TiO2 (Cmc2_1, orthorhombic)
functional: r²SCAN
average volume per atom: 24.3 Å3/atom
expt.: TiO2 (P42/mnm): volume = 10.41 Å³/atom (diffraction)